DFT results

crystal & symmetry & theory & remark & E_form [eV atom⁻¹] & lab value \\
\hline
Al3Sc & Pm-3m & optB86b-vdW on r²SCAN geometries & - & -0.48 & formation enthalpy -174 kJ/mol (L12 ordered cubic, 300 K) \\
V8N & P4_2/mnm & RPBE//rev-vdW-DF2 & not checked against measurements & -0.30 & - \\
Zr3O & R-3c & RPBE//rev-vdW-DF2 & not checked against measurements & -1.29 & - \\
rhombohedral B4C & - & rev-vdW-DF2 & not checked against measurements & -0.04 & formation enthalpy -71 kJ/mol (298 K) \\